Co2Ir7C (P-3m1) by r2SCAN => volume 13 Å³ per atom
Rb3SbCl6 (Fm-3m) by r²SCAN+rVV10 => volume 36 Å³ per atom
GaPO4 (C2221) by r²SCANh => volume 14 Å³ per atom; vs measured: volume = 13.89 Å³/atom (diffraction)
Cu2ZnGa (Pmmn) by r2SCAN => volume 13 Å³ per atom